Within r²SCAN, the (10-16) surface of La4TeS3 [P63/mmc] is found to have a surface energy σ of 0.85 J m-2.

a Ba2 Hf1 O4(001) slab [I4/mmm] was studied in the study of adsorption in HSE06+D4 (starting from r2SCAN's structures), where its adsorption energy of fluorine from HSE06 with the D4 dispersion correction equals 0.811 eV.

Within an estimate of Ce³⁺'s light (r2SCAN+U ΔSCF and a learned potential's force constants), xenotime YPO4 [I41/amd] is found to have an estimated Ce³⁺ Stokes shift of 0.09 eV and an estimated FWHM of each of the two Ce³⁺ emission bands at 300 K of 134 meV.

Within r2SCAN+U, As2 Co1 O6 Ti1 [C2/c] is found to have a magnetic moment per atom of 0.00 Bohr magnetons per atom.

The (101) surface of Bi12MnIn3O28 [P1] was studied in r²SCAN (remark: may be polar), where its surface energy σ equals 0.60 J m-2.

Ta16C8SbAs7 [P-6m2] was studied in GGA-PBEsol, where its magnetic moment per atom equals 0.00 Bohr magnetons per atom.

Within r²SCAN, Ba1 Ge3 O4 [P-62c] is found to have a shear modulus of elasticity of 24 GPa and a Young's modulus (Y) of 61 GPa.

Within r²SCAN, Pd1 Se1 [P42/mbc] is found to have a cell volume per atom of 20.1 Å³ per atom. Measurements on it find a volume of 19.50 Å³/atom (153 K, diffraction).